Calculated properties

r2SCAN+rVV10 gives Li6SiO4Cl2 [F-43m, no. 216] a V/N of 12.1 Å3/atom.

r2SCAN+rVV10 gives NaPb2NdS4 [P4/mmm] a V/N of 24.7 Å3/atom.

r2SCAN meta-GGA gives rhombohedral K2Sn2O3 [R-3m] a V/N of 21.3 Å3/atom. As measured, it has a volume of 21.28 Å³/atom (diffraction).

vdW-DF-cx predicts that AgBr (silver bromide) [Cmcm, no. 63] has a V/N of 22.1 Å3/atom. In experiments on AgBr (Fm-3m), the volume is 24.07 Å³/atom (diffraction).